crystal	space group	case	expt.	functional	remark	result
Ti7NiSi8	Pm	-	-	PET-OMat-S (machine-learned potential)	without LO-TO splitting	highest phonon wavenumber at q = 0 (without LO–TO splitting) 448 cm^-1
ordered Zr0.5Ti0.5N	Cm	-	-	LAK	-	density of states N(E) averaged over approximately E_F ± 0.4 eV 0.377 states/eV per atom
AgSrLaTeO6	F-43m	on the lattice of AgBaLaTeO6	-	DFT-r2SCAN	-	average nearest-neighbor distance 2.162 Å; ⟨d_NN⟩ (Sr site, 12-fold coordination) 2.961 Å
TiW6	Fmmm	(001) plane strained biaxially by -1.2%	-	DFT-PBEsol	-	volume per atom 15.5 Å³ per atom
AuHO2	-	nanosheet, +1.5% uniaxial strain along the shortest lattice vector, other dimensions fixed	-	PBE0@PBE	-	calculated smallest valence-to-conduction band gap at the same k-point 4.077 eV
perovskite gadolinium scandate	-	+0.8% [010] uniaxial strain	-	rigid-ion Morse (force field)	-	E_strain 0.496 meV atom⁻¹; uniaxial tensile stress (negative in compression) 1.538 GPa
FeCo2	R3m	(10-10) plane strained biaxially by -3%	-	vdW-DF2	-	density of states N(E) averaged over approximately E_F ± 0.2 eV 0.932 states/eV per atom; near-E_F spin polarization -37.34 %; max. atomic spin moment m_s 2.635 μB
ordered WS0.5Se1.5	P3m1	+1.5% [1-100] uniaxial strain	-	GFN1-xTB (tight binding)	-	calculated band gap 1.40 eV
CoMo	Pm-3m	-	-	optB88-vdW	-	net spin moment 0.98 μB/atom
Bi3AlO6	R3	-	-	DFT (LDA)	doubtful: it includes the strain energy of another functional's geometry	heat of formation -1.86 eV atom⁻¹
C2Si	P3m1	-2.4% biaxial strain in the (0001) plane	-	Tersoff (force field)	-	volume per atom 8.9 Å³ per atom
rhombohedral bismuth telluride	R-3m	-	volume = 33.95 Å³/atom (diffraction)	PET-OMat-S (machine-learned potential)	-	volume per atom 35.8 Å³ per atom
CuCo2As2O8	P1	-	-	PBE+U	-	net spin moment 0.08 μB/atom
WNbSe2Te2	P3m1	-	-	PBE+D3(BJ)	-	unit-cell parameter a 3.451 Å; lattice parameter c 13.20 Å; crystallographic density D_x 8.412 g cm⁻³; average nearest-neighbor distance 2.631 Å
rock-salt ScN	Fm-3m	+1% uniaxial strain along [001]	unstrained ScN (rock-salt, Fm-3m): smallest direct gap = 2.1 eV	DFT-r2SCAN	-	calculated smallest valence-to-conduction band gap at the same k-point 1.282 eV
Mg5ZnO6	P2/m	-1.2% [001] uniaxial strain	-	SevenNet-l3i5 (machine-learned potential)	-	volume per atom 9.7 Å³ per atom
In7PAs3Sb3	Imm2	(001) plane strained biaxially by -1%	-	DFT-PBE	-	volume per atom 31.7 Å³ per atom
Ga2Al2P3As	Pm	(100) plane strained biaxially by +1.2%	-	DFT-PBEsol	doubtful	orientationally averaged electronic relative permittivity ε_r,∞ 10.15; directionally averaged long-wavelength refractive index 3.187
cubic ZrO2	Fm-3m	-	volume = 11.34 Å³/atom (diffraction)	PET-MAD-S 1.6+D3(BJ) (machine-learned potential)	-	volume per atom 10.9 Å³ per atom
cubic hafnium oxide	Fm-3m	-	HfO2 (PbCl2 type, Pnma): bulk modulus = 340 GPa	PET-OMat-S (machine-learned potential)	-	bulk modulus B 247 GPa
BaCaTi2O6	P4/mmm	P4/mmm ordered phase, 67% dissimilar pairs	-	PBE0	-	calculated band gap 3.95 eV
CuIn	R-3m	-	-	DFT-PBE	-	density of states N(E) averaged over approximately E_F ± 0.2 eV 0.374 states/eV per atom; mean Fermi speed 11.87 10⁵ m/s; total-energy difference E − E_P3m1 -43.58 meV atom⁻¹
SnGe7Si4	Cm	(010) plane strained biaxially by -2.25%	-	PET-OMat-S (machine-learned potential)	-	volume per atom 22.7 Å³ per atom
Ge2In2STe4	Cm	external pressure of 8 GPa	-	MACE-MPA-0 (machine-learned potential)	-	volume per atom 24.7 Å³ per atom